Calculated properties

TaNiP in Pnma, #62 was studied in r2SCAN, where its net magnetization equals 0.00 Bohr magnetons per atom.

Within the study of doping limits (r2SCAN+rVV10, against HSE06's band edges), Ca2GaSe4 in P21/c, #14 is found to have a VBM-referenced Fermi energy at the hole-doping limit of 0.15 eV.

LiZn2AlSe4 in I-42m, #121 was studied in RPBE (remark: +1.67 eV on another face), where its H adsorption energy (RPBE) equals 1.13 eV.

The (100) surface of Ti3GeO8 in Cmmm (slab: large) was studied in the study of adsorption in HSE06+D4 (starting from r2SCAN's structures), where its energy of adsorption of CO from the D4-corrected HSE06 hybrid functional equals -0.60 eV.

Within r2SCAN+rVV10, the (11-2) surface of (N3S4)(NO3) in P21/c is found to have a surface energy per unit area of 0.20 J m-2.

MnCo3B4 in Pm, #6 was studied in r2SCAN, where its net magnetization equals 0.28 Bohr magnetons per atom. In the lab, Co0.75Mn0.25B (alloy, Pnma) shows a saturation moment per atom of 0.2646 μB (VSM).

SrSbSe3 in P212121 was studied in r2SCAN+rVV10, where its atomic volume equals 27.5 Å³/atom.

Within r2SCAN, LaAuBi2 in P4/nmm, #129 is found to have a net magnetization of 0.00 Bohr magnetons per atom.

MnIr3 in P63/mmc, #194 was studied in r2SCAN, where its current spin polarization (I_maj − I_min)/(I_maj + I_min) equals 0.00 %, its smallest principal plasma frequency equals 2.74 eV, its free-carrier plasma frequency along the direction where it is highest equals 3.74 eV, its resistivity–MFP product equals 13.2 10⁻¹⁶ Ω m², its (ρλ)_min (best transport axis) equals 9.0 10⁻¹⁶ Ω m² and its ρ_0λ along the worst transport axis equals 17.1 10⁻¹⁶ Ω m².

Within r2SCAN+rVV10, Ca3YTe4 in Cmmm is found to have a heat of formation of -1.82 eV/atom.

The (103) surface of BaPd2As2 in P4/mmm was studied in r2SCAN, where its WF equals 3.47 eV.

Within r2SCAN, Sc10OS13 in Pm, #6 (spin polarisation off) is found to have a crystal density of 3.29 g/cm3, an E_coh of 5.63 eV/atom and a DOS at E_F of 0.155 per eV per atom.

Within r2SCAN+rVV10, Pu2Rh2Bi in P4/mbm, #127 is found to have a crystal density of 13.98 g/cm3, an energy relative to the most stable decomposition products of 19 meV/atom, an E_coh of 4.95 eV/atom and a DOS at E_F of 1.15 per eV per atom.

Ni5Cu3 in R-3m was studied in r2SCAN, where its heat of formation equals 0.05 eV/atom.

Within r2SCAN+rVV10, N3SeS4Cl5 in P21/c, #14 is found to have a shear elastic modulus of 6 GPa and a modulus of elasticity of 17 GPa.

The (110) surface plane of beta-yttrium disilicate in C2/m, #12 was studied in the study of adsorption in HSE06+D4 (starting from r2SCAN's structures), where its adsorption energy of hydrogen from HSE06 with the D4 dispersion correction equals 1.838 eV.